Simulation summary

Experiment gives AlN (P63mc) a shear modulus of 127 GPa (ceramic). Experiment gives AlN (hexagonal, P63mc) a Young's modulus of 345 GPa. When AlN (F-43m) is calculated with PBEsol, the modulus of rigidity (Hill average) is 119.0 GPa, the Hill Young's modulus EH is 298.3 GPa, the C11 is 287.5 GPa, the C12 is 158.6 GPa and the C44 is 179.3 GPa.
As measured, Ge (Fd-3m) has a bulk modulus of 77 GPa (diamond cubic). When diamond-cubic Ge (Fd-3m) is calculated with PW91, the bulk modulus B0 is 60 GPa.
We ran PBEsol on CdZnGa₄O₈ (F4̄3m) and found that its low-frequency dielectric constant is 11.6.
When ZnSe (P63mc) is measured, the volume is 22.39 Å³/atom (diffraction). We ran PBEsol on wurtzite ZnSe (P63mc) and found that its atomic volume is 22.4 Å³ per atom.
When MgCd4Zn3O8 (Pm) (+1.2% uniaxial strain along [001]) is calculated with PBEsol, the computed electronic band gap is 0.21 eV.
We ran PET-MAD-S 1.6 (machine-learned potential) on hexagonal Co2Ge (P63/mmc) and found that its atomic volume is 11.1 Å³ per atom.
We ran HSE03 on Ba₂PbOsO₆ (Fm3̄m) (3 GPa) and found that its magnetic moment per atom is 0.21 Bohr magnetons per atom.
We ran PBEsol on ordered Ge₀.₂Si₀.₈C (P3m1) and found that its directionally averaged hole effective mass (harmonic mean) is 0.561 mₑ.